r2SCAN predicts that AlTa2O6 (P42/mnm) has an E_form of -3.1 eV/atom. r2SCAN with independent particles and HSE06's gap predicts that zircon-type LuAsO4 (gap: HSE06, wavelength: 355, thickness: 500) has a spread in the absorption edge across light polarizations of 0.16 eV, an optical absorption coefficient α at 355 nm of 0.00 per μm, a theoretical maximum solar cell efficiency for a film 500 nm thick of 0.0 %, an ion-clamped dielectric constant within the independent-particle approximation (IPA) of 3.30 and an Abbe number V_d of 58.6. r2SCAN+U with independent particles and r2SCAN+U's gap, at long wavelengths predicts that In3CrO6 (Ia-3) (gap: own, wavelength: 589, thickness: 500) has a zero-frequency IPA refractive index n(0) of 2.13 and an independent-particle birefringence Δn in the long-wavelength limit of 0.000. r2SCAN predicts that NbMoB3 (Cmcm) has a r2SCAN square-wire resistivity ρ (w = 8 nm, T = 300 K, any SOC correction included) of 22.0 uOhm cm, a r2SCAN Drude scattering time τ of electrons at 300 K, including any SOC correction of 8.5 fs, a phonon-limited electrical resistivity at 77 K from the Ziman formula of 1.90 uOhm cm, a r2SCAN plasma energy including any spin-orbit correction of 5.37 eV, a temperature coefficient of the phonon-limited resistivity at 300 K (r2SCAN, with any spin-orbit correction) of 0.422 % per K and a resistivity anisotropy ρ_max/ρ_min (r2SCAN, with any spin-orbit correction) of 2.90. r2SCAN predicts that quartz-type BAsO4 (P3121) has a bulk modulus B of 87 GPa. When BAsO4 (I-4) is measured, the bulk modulus is 49 GPa (powder, high-pressure X-ray diffraction). r2SCAN gives ScCo3C (Pm-3m) an energy width of the hyperbolic regime of 0.00 eV, a chroma √(a*² + b*²) of 4, a L* value of 75.3, a CIELAB a* of 3, a CIELAB yellow-blue coordinate b* of 2 and a minimum plasma energy over polarizations of 3.31 eV. PBEsol predicts that the (131) surface of Zr5N6 (C2/m) has a work function of 2.9 eV. HSE06 predicts that Sc3InS6 (R3) has a computed smallest direct gap of 2.83 eV. r2SCAN's bands fitted to HSE06's (with spin-orbit coupling) gives chalcopyrite AgAlTe2 a HSE06+SOC band gap of the bands used of 1.94 eV. r2SCAN+rVV10 predicts that the (131) surface of Sr2Y3Te6 (C2/m) has a work function of 3.1 eV. r2SCAN gives BaCaSn2 (010) (Cmcm) a work function of 2.1 eV. HSE06 gives Hg4Te3S (P-43m) a net magnetic moment μ of 0.0 μB per atom. r2SCAN predicts that Ti3P (P42/n) has an E_form of -0.9 eV/atom. r2SCAN predicts that Sc5MgIn2 (001) (Amm2) has a surface energy per unit area of 1.1 J m-2. r2SCAN predicts that CrPt5 (151) (Cmmm) has a surface energy per unit area of 1.9 J m-2. HSE06 gives LiNb2O5 (P1) a computed band gap of 1.8 eV. Boltzmann equation in PET-MAD, on a structure that the potential relaxed and DFT didn't gives MgZn2(AsO4)2 (P21/c) (temperature: 300) a MLIP-BTE ⟨κ_lat⟩ at 300 K of 1.84 W m-1 K-1, a lattice contribution to the thermal conductivity at 300 K, maximum over all directions (Boltzmann transport, machine-learnt potential) of 2.26 W m-1 K-1, a smallest eigenvalue of κ_lat (ML potential, phonon BTE, T = 300 K) of 1.59 W m-1 K-1, a max-to-min anisotropy ratio of the phonon thermal conductivity at 300 K from BTE calculations with a machine-learned force field of 1.42, a Tr(κ_L)/3 of the isotope-pure crystal at 300 K from the phonon Boltzmann equation with an ML interatomic potential of 1.85 W m-1 K-1 and a MLIP-BTE average phonon linewidth normalized by frequency at 300 K of 3.56 %. r2SCAN, from the Fermi surface predicts that RbIrSi (P4/nmm) has an average plasma frequency (r2SCAN) of 2.05 eV. HSE06 gives Sn3(PO4)2 (P21/c) a computed smallest direct gap of 4.65 eV. r2SCAN, quasi-harmonic to first order predicts that AlSiP3 (Pnma) has a thermal expansion coefficient along the c axis at 300 K calculated with r2SCAN of 8.9 ppm/K. the Bethe-Salpeter equation for an X-ray absorption spectrum (on r2SCAN's bands) predicts that hexagonal BiPO4 (P3121) (remark: at one of O's 2 sites) has an O K-edge XANES first-peak cross section (BSE) of 1.36 Mb. r2SCAN+rVV10 gives Li2BeSiS4 (I-4) an E_form of -1.2 eV/atom. r2SCAN, Reuss's bound at 300 K gives Cu2ZnSnSe2S2 (C2) a B_R (300 K, r2SCAN) of 67.1 GPa. Boltzmann equation in r2SCAN+rVV10 gives beta-GeS2 (P21/c) a proportion of κ_L due to wave-like phonon tunnelling at 300 K (Boltzmann equation, r2SCAN) of 15.42 %, a max-to-min anisotropy ratio of the phonon thermal conductivity at 300 K from r²SCAN BTE calculations of 3.22, a κ_lat along the lowest-conductivity axis (T = 300 K, r2SCAN+rVV10) of 0.523 W m-1 K-1, a mean relative phonon linewidth at 300 K (dispersion-corrected r2SCAN) of 1.4 % and a mean κ_lat at T = 300 K obtained by solving the phonon Boltzmann equation with r2SCAN force constants of 1.28 W m-1 K-1.